Simulation summary

Te3Cl2 (P21/c) / DFT-LDA / theoretical electronic band gap: 1.25 eV [measured: band gap = 1.35 eV (single crystal, electrical conductivity vs temperature)]
NiSi3P4 (I-42m), +0.75% biaxial strain in the (110) plane / GGA-PBEsol / V/N: 17.4 A^3/atom [measured: unstrained NiSi3P4 (I-42m): volume = 17.22 Å³/atom (diffraction)]
ordered Sn0.5Si0.5O2 (P2), +0.75% uniaxial strain along [010] / PET-OMat-S (machine-learned potential) / V/N: 15.9 A^3/atom
CdNiCl4 (I-4), on the lattice of CdZnCl4 / GGA-PBEsol / average nearest-neighbor distance ⟨dNN⟩: 2.262 angstrom / average distance from the Ni site to its 4 nearest neighbors: 2.219 angstrom
ordered Cd0.5Zn0.5Se (P-4m2) / MACE-MPA-0 (machine-learned potential) / V/N: 26.8 A^3/atom
In2GaP3 (Imm2) / DFT-LDA / V/N: 23.0 A^3/atom
NiRh2Al5 (Pmm2) / GGA-PBEsol / crystallographic density Dx: 5.989 g/cc / average nearest-neighbor distance ⟨dNN⟩: 2.498 angstrom / lattice parameter a: 2.913 angstrom / b-axis lattice constant: 3.590 angstrom / unit-cell parameter c: 10.59 angstrom / average distance from the Rh site to its 12 nearest neighbors: 2.697 angstrom
ScGaAl2O6 (R3), +3% biaxial strain in the (0001) plane / CHGNet 0.3.0 (machine-learned potential) / lowest optical phonon frequency at Γ (imaginary shown as negative): 166.2 cm^-1
W3VS8 (P-6m2) / PBE+D3(BJ) / DOS near EF (about ±0.4 eV): 0.153 states/eV per atom / near-EF spin polarization: -23.58 % / largest on-site spin moment: 0.719 μ_B
Cu2PbNP (P4/mmm) / PET-OMat-S (machine-learned potential) / V/N: 16.4 A^3/atom
B2 MnPd / GGA-PBEsol (remark: not the ground state) / magnetic moment per atom: 2.19 μB/atom
RhSn (P63/mmc) / AM05 / formation energy per atom: -0.48 eV/atom